First-principles data

Q: What does r2SCAN give for InTi3N5 [Cm, monoclinic]?
A: The mean atomic volume is 13 Å3/atom.

Task: estimate the r²SCAN+U result for SrCrF5 [P212121].
Answer: mean atomic volume 13 Å3/atom

Task: estimate the r²SCAN+rVV10 result for Sc2GeSe4 [Fd-3m].
Answer: mean atomic volume 26 Å3/atom

Q: What does r2SCAN give for NiPt2Zn [P4/mmm, tetragonal]?
A: The mean atomic volume is 14 Å3/atom.

Task: estimate the r²SCAN+rVV10 result for Fr6Te2S [P-62m].
Answer: mean atomic volume 49 Å3/atom

Task: estimate the r²SCAN+rVV10 result for GeBi [P-3m1, trigonal].
Answer: mean atomic volume 31 Å3/atom

Task: estimate the HSE06 result for BeMnO2 [Pna2_1, orthorhombic].
Answer: mean atomic volume 9 Å3/atom

Task: estimate the r²SCAN+rVV10 result for ZrAsP [Pnma, orthorhombic].
Answer: mean atomic volume 18 Å3/atom

Q: What does r2SCAN give for Sc2GaN3 [P63mc]?
A: The mean atomic volume is 12 Å3/atom.

Task: estimate the r²SCAN+rVV10 result for ScWAs3 [P2_1/m, monoclinic].
Answer: mean atomic volume 19 Å3/atom

Task: estimate the r2SCAN result for Sc2IrPt4AlB2 [P4/mbm, tetragonal].
Answer: mean atomic volume 14 Å3/atom

Task: estimate the r2SCAN result for Cr2Ge [I4/mmm, tetragonal].
Answer: mean atomic volume 14 Å3/atom

Task: estimate the r2SCAN result for B2As [C2/m, monoclinic].
Answer: mean atomic volume 13 Å3/atom

Task: estimate the PBEsol result for full-Heusler Co2ZrSn.
Answer: mean atomic volume 15 Å3/atom
Measurements on it find a volume of 15.13 Å³/atom (diffraction).

Q: What does r2SCAN give for Sr2Sc2Se5 [P-1, triclinic]?
A: The mean atomic volume is 27 Å3/atom.

Q: What does r2SCAN give for Sr2AuGaS4 [C2/c] (no spin)?
A: The mean atomic volume is 25 Å3/atom.

Task: estimate the r²SCAN+U result for Zn3VO5 [P21].
Answer: mean atomic volume 13 Å3/atom

Q: What does HSE06 give for Zn3Fe2GeS8 [Pc, monoclinic]?
A: The mean atomic volume is 21 Å3/atom.

Task: estimate the r2SCAN result for Cu4HfO4 [I4_1/a, tetragonal].
Answer: mean atomic volume 12 Å3/atom

Q: What does r2SCAN give for Mg2BeO3 [C2/c, monoclinic]?
A: The mean atomic volume is 10 Å3/atom.

Q: What does r²SCAN+rVV10 give for GeV2S5 [P-4m2, tetragonal]?
A: The mean atomic volume is 18 Å3/atom.

Task: estimate the r2SCAN result for SrSc2SiO6 [P21/c].
Answer: mean atomic volume 13 Å3/atom

Q: What does r²SCAN+U give for FeVO4 [I41md]?
A: The mean atomic volume is 10 Å3/atom.
As measured, FeVO4 (Cmcm) has a volume of 11.86 Å³/atom (diffraction).

Task: estimate the r2SCAN result for Rh2SiSe5 [P2/m, monoclinic].
Answer: mean atomic volume 22 Å3/atom

Q: What does r2SCAN give for GaSi3N5 [Pm]?
A: The mean atomic volume is 11 Å3/atom.

Task: estimate the r2SCAN result for CrFeAs2 [Pnnm, orthorhombic].
Answer: mean atomic volume 16 Å3/atom

Q: What does HSE06+D3 give for Bi4As2S3 [P-3m1, trigonal]?
A: The mean atomic volume is 25 Å3/atom.

Task: estimate the r2SCAN result for Nb3C3Sb [P4/mmm].
Answer: mean atomic volume 14 Å3/atom

Q: What does r2SCAN give for ordered Sn0.6Ge0.4 [I-4, tetragonal]?
A: The mean atomic volume is 30 Å3/atom.

Task: estimate the r²SCAN+rVV10 result for SnSi2O5 [P21/c].
Answer: mean atomic volume 15 Å3/atom

Task: estimate the r2SCAN result for Zn3HfO5 [Pbcm].
Answer: mean atomic volume 12 Å3/atom

Task: estimate the r2SCAN result for Gd5Ru2O12 [C2/m, monoclinic].
Answer: mean atomic volume 14 Å3/atom